## Sc2CdO4 [Fd-3m, no. 227]
DD-RSH-CAM with spin-orbit coupling results
calculated band gap: 5.77 eV

## Zn3Rb2S4 [Ibam, no. 72]
r²SCAN results
calculated band gap: 3.29 eV

## Al2InP3 [Imm2, no. 44]
HSE06 results
calculated band gap: 2.21 eV

## CuZn3InS5 [P1]
DD-r2SCANH with spin-orbit coupling results
calculated band gap: 2.51 eV

## Sn2SiTe6 [C2/c, no. 15]
HSE06 results
calculated band gap: 1.17 eV

## AgBiP2Se6 [R-3]
an optimally tuned hybrid with spin-orbit coupling results
calculated band gap: 1.79 eV
observed: band gap 1.44 eV (single crystal, optical transmission)

## perovskite dysprosium orthogallate
HSE06 results
remark: 4f levels left out
calculated band gap: 5.74 eV

## TiSn2O4 [P42/mbc]
r2SCAN+U results
calculated band gap: 1.37 eV
observed: optical gap 1.5 eV (roughly, the onset of the photovoltage, at an unstated temperature, by surface photovoltage spectroscopy, on a powder)

## InGaSeS2 [Cmc21]
DD-r2SCANH with spin-orbit coupling results
calculated band gap: 2.78 eV

## ZrSr2O4 [P42/ncm, no. 138]
HSE06 results
calculated band gap: 4.91 eV

## KPbIO6 [P312]
HSE06 results
calculated band gap: 3.21 eV

## Lu3Pt2Ga9 [Immm]
r²SCAN results
calculated band gap: 0.00 eV

## Ca6HfS8 [Fm-3m]
HSE06 results
calculated band gap: 3.29 eV

## V2Sr4O9 [P-3c1, no. 165]
r²SCAN results
calculated band gap: 2.25 eV

## SrSiTeO6 [P312, no. 149]
DD-RSH-CAM with spin-orbit coupling results
calculated band gap: 7.55 eV

## ZnAl2GeN4 [I-42m]
G0W0 with spin-orbit coupling results
calculated band gap: 4.65 eV

## NdMnO4 [I41/amd]
r2SCAN+U results
remark: 4f levels left out
calculated band gap: 1.84 eV

## AuRhLaGe2 [P4/nmm, no. 129], ISPIN = 1
r²SCAN results
calculated band gap: 0.00 eV

## Al2MgGeN4 [Pmn21, no. 31]
evGW0 results
calculated band gap: 5.67 eV

## tolovkite (IrSbS)
HSE06 results
calculated band gap: 2.21 eV

## Bi5Sr3O12 [Ia-3d, no. 230]
HSE06 results
calculated band gap: 0.00 eV

## diyttrium tritelluride [Fddd, no. 70]
HSE06 results
calculated band gap: 1.27 eV

## zincospiroffite (Zn2Te3O8)
r2SCANh results
calculated band gap: 4.71 eV
observed: band gap 3.75 eV (single crystal, optical absorption)

## α-bismuth orthoniobate
HSE06+D3 results
calculated band gap: 4.32 eV
observed: band gap 3.08 eV (powder, diffuse reflectance)